Computed values

Ca<sub>3</sub>AsCl<sub>3</sub> (#221) / DFT (LDA) / calculated VBM–CBM gap 1.56 eV
GeBr4 (P-43m), +3% biaxial strain in the (001) plane / SevenNet-0+D3(BJ) (machine-learned potential) / E(ε) − E(0) 1.649 meV atom⁻¹ / mean in-plane stress σ<sub>∥</sub> (positive = tensile) 0.250 GPa
pyrite-type CdSe<sub>2</sub>, +2% biaxial strain in the (001) plane / PET-OMat-S (machine-learned potential) / E(ε) − E(0) 3.384 meV atom⁻¹ / mean in-plane stress σ<sub>∥</sub> (positive = tensile) 0.987 GPa
YHF (F-43m), at 12 GPa / DFT-PBE (remark: without LO-TO splitting) / ω<sub>max</sub>(Γ) 1058 cm-1
Co<sub>2</sub>ZrSi<sub>2</sub> (#139), -3% biaxial strain in the (110) plane / DFT-PBE / unit-cell parameter a 3.727 angstrom / unit-cell edge length c 9.384 angstrom / mass per unit volume 6.769 g/cc / ⟨d<sub>NN</sub>⟩ 2.334 angstrom / smallest first-neighbour distance of cobalt 2.215 angstrom / distance from cobalt to the furthest atom in its first coordination sphere 2.215 angstrom
high-temperature clinoenstatite (MgSiO<sub>3</sub>), +0.75% biaxial strain in the (001) plane / rigid-ion Morse (force field) / average volume per atom 11.2 Å3/atom [measured: unstrained MgSiO3 (Pbca): volume 10.41 Å³/atom (diffraction)]
NaS (P63/mmc) / DFT-PBE / average volume per atom 28.1 Å3/atom [measured: NaS (R-3m): volume 26.23 Å³/atom (diffraction)]
CdSc<sub>2</sub>S<sub>4</sub> (#82) / DFT-PBE / Debye temperature from elastic wave velocities 198.8 K
InS, freestanding sheet / DFT-PBE (remark: doubtful) / harmonic mean of the directional hole effective masses 3.849 m_e
CoIn<sub>2</sub> (#139) / RPBE (remark: doubtful: it includes the strain energy of another functional's geometry) / ΔH<sub>f</sub> 0.32 eV per atom
Ti2SiTe6 (C2/m) / rev-vdW-DF2 / density of states within about 0.2 eV of the Fermi energy 0.421 states/eV per atom
TaSiC<sub>2</sub> (#160) / PET-OMat-S (machine-learned potential) (remark: without LO-TO splitting) / ω<sub>max</sub>(Γ) 722 cm-1
Co<sub>4</sub>FePt<sub>3</sub> (#139) / PET-OMat-S (machine-learned potential) / average volume per atom 13.0 Å3/atom
TiVWGe<sub>6</sub> (#3), +2.4% uniaxial strain along [010] / DFT-r2SCAN / density of states within about 0.2 eV of the Fermi energy 0.455 states/eV per atom
Li<sub>3</sub>Zn (#225) / DFT (LDA) / average volume per atom 14.8 Å3/atom
LaVO<sub>2</sub>S (#123) / DFT-PBE / total magnetic moment per atom 0.33 μB/atom